First-principles data

Al$_{3}$NiY in Pnma, No. 62 by HSE06 (remark: doubtful: it includes the strain energy of another functional's geometry) -> formation energy -0.67 eV per atom; vs experiment: formation enthalpy = -299 kJ/mol (high-temperature direct synthesis calorimetry)
AgCoCu$_{4}$ (110) in P4mm, No. 99, slab thickness = 5.5 Å by r²SCAN -> surface formation energy 1.51 J m-2
Fe$_{8}$V$_{4}$Y in I4/mmm, No. 139, neutral yttrium on the iron site ($\mathrm{Y_{Fe}}$) (site 1 of 2), calculated in a cell of 26 atoms by r²SCAN (remark: doubtful) -> N(E) within ~0.4 eV of E$_{F}$ 0.797 states/eV per atom, near-E$_{F}$ spin polarization -10.50 %, net μ$_{spin}$ per cell 18.94 μ_B, max. atomic spin moment m$_{s}$ 2.522 μ_B
S$_{3}$Se$_{3}$Sn$_{2}$Ta in P3m1, No. 156 by LDA -> N(E) within ~0.4 eV of E$_{F}$ 0.244 states/eV per atom
Co$_{4}$FeIr in Pmmm, No. 47 by PBEsol (remark: not the ground state) -> frequency of the lowest Γ-point optical mode (negative values denote imaginary frequencies) 93.73 cm⁻¹
Al$_{2}$Ga$_{2}$Mg (100) in I4/mmm, No. 139, slab thickness = 10.3 Å by HSE06 (remark: doubtful: it includes the strain energy of another functional's geometry) -> surface formation energy 0.80 J m-2
Cu$_{2}$HgIn$_{2}$S$_{5}$ (010) in Cm, No. 8, slab thickness = 7.9 Å by PBEsol -> surface formation energy 0.45 J m-2
perovskite CrInO$_{3}$ (001), slab thickness = 10.3 Å by HLE17 (remark: not the ground state) -> max. atomic spin moment m$_{s}$ 3.017 μ_B